First-principles data

Compound, Space group, System, Functional, Result, expt.
Ag2HgSbTe4, "I-42m, tetragonal", -, MACE-MPA-0 (machine-learned potential), elastic constant C44 6.31 GPa; Poisson's ratio (Hill average) 0.423; longitudinal speed of sound in a polycrystal 2.628 km/s; transverse speed of sound in a polycrystal 0.958 km/s; elastic Debye temperature 97.90 K, -
VSiC2, "P3m1, trigonal", -0.5% uniaxial strain along [11-20], LDA, density of states within about 0.4 eV of the Fermi level 0.390 states/eV per atom, -
PtCoSn, "C2/m, monoclinic", -, PBEsol, mean distance from the Sn site to its 12 nearest neighbours 2.815 Å, -
Ti2Ta5, "R-3m, rhombohedral", -1% uniaxial strain along [11-20], r2SCAN, "density of states within about 0.2 eV of the Fermi level 1.578 states/eV per atom; energy relative to the unstrained cell 0.639 meV/atom; uniaxial stress, positive in tension -1.213 GPa", -
Li3SO4F, P-43m, -, B3LYP, calculated band gap 8.86 eV, -
WCo4, I4/m, -, r2SCAN, volume 11.6 Å³ per atom, -
MnPbF6, "P-1, triclinic", on the lattice of MnSnF6, r2SCAN, magnetic moment 0.00 μB per atom, -
ordered K0.5Na0.5SrCl3, "R3, rhombohedral", "-2.4% biaxial strain in the (10-10) plane, other dimensions held", HSE06, electron effective mass 0.44 electron masses, -
NbSi2C3, P3m1, -, PBEsol, density of states within about 0.4 eV of the Fermi level 0.233 states/eV per atom, -
Fe2Ni, P-3m1, "-3% biaxial strain in the (11-20) plane, other dimensions held", EAM (force field), "energy relative to the unstrained cell 27.75 meV/atom; mean in-plane stress, positive in tension -14.75 GPa", -
AgMnTiS4, Imma, +3% biaxial strain in the (001) plane, PBEsol, volume 18.5 Å³ per atom, -
CaLaGaGe, "Amm2, orthorhombic", -, PBEsol, formation energy -0.71 eV per atom, -
ilmenite-type MgGeO3, "R-3, rhombohedral", +1% uniaxial strain along [0001], rigid-ion Morse (force field), volume 10.0 Å³ per atom, unstrained MgGeO3 (R-3): volume 9.67 Å³/atom (diffraction)
cubic perovskite KMnCl3, -, -, HSE06, volume 25.6 Å³ per atom, -
BaSr2Ti3O9, P-3m1, "+2.4% biaxial strain in the (0001) plane, other dimensions held", PBEsol, calculated smallest direct gap 1.882 eV, -
VSn3Se8, "P-3m1, trigonal", -2.25% biaxial strain in the (0001) plane, r2SCAN+SOC, "density of states within about 0.4 eV of the Fermi level 0.267 states/eV per atom; largest spin moment on one atom 1.599 μB; largest orbital moment on one atom, in size 0.044 μB", -